AuBe₂Cu (space group Fm-3m) by r2SCAN meta-GGA -> volume 11.2 Å³ per atom
K2S (space group Fm-3m) by HSE06 hybrid DFT -> volume 34.0 Å³ per atom [measured: volume = 33.65 Å³/atom (diffraction)]
AsTe₃ (space group R-3m) by optB86b-vdW -> volume 29.8 Å³ per atom
CdNi₃S₂Sn (space group R-3m) by r2SCAN meta-GGA -> volume 16.0 Å³ per atom
B₂CCo₂Th (space group I4/mmm) by r2SCAN meta-GGA -> volume 11.2 Å³ per atom
Li₂NaSb (space group Fm-3m) by r2SCAN+rVV10 -> volume 19.5 Å³ per atom
LiRbSn₂Te₃ (space group R3m) by r2SCAN+rVV10 -> volume 32.8 Å³ per atom
CuGaPt₂ (space group P4/mmm) by r2SCAN meta-GGA -> volume 14.0 Å³ per atom
In₂K₂O₆Sn (space group C2/m) by HSE06 hybrid DFT -> volume 15.5 Å³ per atom
perovskite H₃LiNi by r2SCAN meta-GGA -> volume 6.7 Å³ per atom
BaP₄Pd₂ (space group I4/mmm) by r2SCAN+rVV10 -> volume 19.7 Å³ per atom
Ba2LaNi (space group P-3m1) by r2SCAN meta-GGA -> volume 43.3 Å³ per atom
HfPb₂S₄ (space group Cmce) by r2SCAN+rVV10 -> volume 24.9 Å³ per atom
CoSiTa₄ (space group P4/mcc) by r2SCAN+rVV10 -> volume 15.7 Å³ per atom
BaCaSi (space group P4/nmm) by r2SCAN meta-GGA -> volume 33.8 Å³ per atom
As₂Ba₂Zn (space group Ibam) by HSE06 hybrid DFT -> volume 30.8 Å³ per atom [measured: volume = 30.14 Å³/atom (200 K, diffraction)]